DFT results

Cs2IrPdO6 (#164) by r²SCAN (remark: not the ground state) → maximum site-projected spin moment 1.240 Bohr magnetons
Np (#129) by r²SCAN → density of states within about 0.4 eV of the Fermi energy 2.269 states/eV per atom
Zr2PdAl (P4/mmm), (110) surface, 4.2 Å film by r2SCAN+D3(BJ) → E_surf 1.90 J m-2
Pb4SSe2Te(11-20) (#160), 10.8-Å-thick slab by optPBE-vdW → conduction band minimum below the vacuum level 4.03 eV
TiV2, slab model of the (110) surface, approx. thickness 9 Å, Zr instead of the outermost Ti by MS-PBEl → E_vac − EF 4.12 eV
PtPd6Ag (#123), Cu incorporated on the Pt sublattice (Cu_Pt), 1 out of 4 by PET-OMat-S (machine-learned potential) → substitution energy -0.22 eV
Mg3Sc9O2 (#164), Ca incorporated on the Mg sublattice (Ca_Mg) (site 2 of 2), 1 out of 6 by HSE → density of states within about 0.4 eV of the Fermi energy 0.717 states/eV per atom
PtPd2Ge4 (R-3m), Ni substituting for Pt, 1 in 4 by GGA-PBEsol → substitution energy 0.60 eV
Co5Ni4Cu3 (#8) by BEEF-vdW → magnetic moment per atom 0.85 Bohr magnetons per atom
calcium titanate-type MgAl2O4, Ag incorporated on the Al sublattice (Ag_Al), 1 out of 12 by GGA-PBEsol → substitution energy 9.18 eV
Au2Zn2In (#127) by r²SCAN → density of states within about 0.4 eV of the Fermi energy 0.290 states/eV per atom
Pd3In7 (#229), Au incorporated on the Pd sublattice (Au_Pd), 1 out of 12 by GGA-PBEsol (remark: doubtful) → density of states within about 0.4 eV of the Fermi energy 0.216 states/eV per atom
Ag4Sn3Se8 (#166), neutral Sn-site vacancy (V_Sn), calculated in a cell of 30 atoms by GGA-PBEsol → density of states within about 0.4 eV of the Fermi energy 0.363 states/eV per atom
CdHgSeTe (#3), Al incorporated on the Hg sublattice (Al_Hg) (next to 2 Se and 2 Te), 1 out of 6 by HSE → theoretical ε(lowest unoccupied) − ε(highest occupied) 0.000 eV
AsOF (#9), Si incorporated on the As sublattice (Si_As), 1 out of 12 by GGA-PBEsol (remark: doubtful: differences from other cells or methods may come from unequal k-meshes, smearings or other settings) → maximum site-projected spin moment 0.835 Bohr magnetons
Cu7Zn2, slab model of the (10-10) surface, approx. thickness 12 Å, Ag instead of the outermost Cu by HSE (remark: doubtful) → E_vac − EF 4.53 eV
La2RhNiB2N2 (#115), neutral N-site vacancy (V_N), calculated in a cell of 32 atoms by r2SCAN+rVV10 → density of states within about 0.4 eV of the Fermi energy 0.327 states/eV per atom
BaAgSi(100) (#71), 8.9-Å-thick slab by HSE → theoretical band gap 0.00 eV
Nb4CrSi3(101) (#140), 10.9-Å-thick slab by GGA-PBEsol → average nearest-neighbor distance 2.506 Å, slab thickness between the outermost nuclei 9.690 Å, shortest interatomic distance 2.224 Å
CuIrGeS4 (#74), neutral Ge-site vacancy (V_Ge), calculated in a cell of 28 atoms by HSE → theoretical maximum gap around the Fermi energy 0.347 eV, theoretical ε(lowest unoccupied) − ε(highest occupied) 0.000 eV
YAsO4 (P6222) by GGA-PBEsol → average volume per atom 22.9 Å³/atom; vs measured: YAsO4 (I41/amd): volume 12.40 Å³/atom (diffraction)
K2HSBr (#11) by MACE-MPA-0 (machine-learned potential) → formation energy -1.25 eV per atom
Fe2PdNi6, (001) film, about 7 Å thick (on the ordered crystal's own axes), with Mn for the outermost Ni by PBEsol+DMFT → largest long-lived d-shell local moment in the paramagnetic state 4.013 Bohr magnetons, largest equal-time local magnetic moment of any d shell 4.084 Bohr magnetons
Mg3Ga(111) (#221), 5.0-Å-thick slab by GGA-PBEsol (remark: doubtful) → density of states within about 0.2 eV of the Fermi energy 0.416 states/eV per atom
NbIr7 (#225), Ni incorporated on the Ir sublattice (Ni_Ir) (next to 12 Ir), 1 out of 28 by GGA-PBEsol → density of states within about 0.4 eV of the Fermi energy 0.759 states/eV per atom
TaCo2Ga(110) (#225), 8.3-Å-thick slab by HSE (remark: doubtful: it includes the strain energy of another functional's geometry) → E_surf 2.67 J m-2
SrHfO3 (#63), Ca incorporated on the Sr sublattice (Ca_Sr) (4-fold site), 1 out of 8 by GGA-PBEsol → substitution energy 0.12 eV
Li2HfTiRh2Pb2 (#115) by ωB97X → theoretical band gap 5.32 eV
CrAsSe (#29), neutral interstitial As (As_i), calculated in a cell of 24 atoms by TASK → cell spin magnetic moment 25 Bohr magnetons, maximum site-projected spin moment 3.576 Bohr magnetons
Ga2SSe2 (#8) by HSE → theoretical min. direct gap 1.788 eV
lacunar spinel Mo4GaSe8, Zn incorporated on the Ga sublattice (Zn_Ga), 1 out of 4 by AM05 → density of states within about 0.4 eV of the Fermi energy 0.544 states/eV per atom, spin polarization near the Fermi level -9.72 %, cell spin magnetic moment 4.295 Bohr magnetons, maximum site-projected spin moment 0.254 Bohr magnetons
Y3Rh2NiIn3(10-10) (#189), 6.4-Å-thick slab by HSE → theoretical band gap 0.00 eV